Task: estimate the CHGNet 0.3.0 (machine-learned potential) result for PdTe2 in P-3m1 (+3.6% biaxial strain in the (0001) plane).
Answer: cell volume per atom 26.1 Å³ per atom
Experimentally, unstrained PdTe2 (P-3m1) has a volume of 23.90 Å³/atom (113 K, diffraction).

Task: estimate the r2SCAN result for monoclinic Sn4Cu3Au in C2, monoclinic (+0.5% biaxial strain in the (001) plane).
Answer: cell volume per atom 19.8 Å³ per atom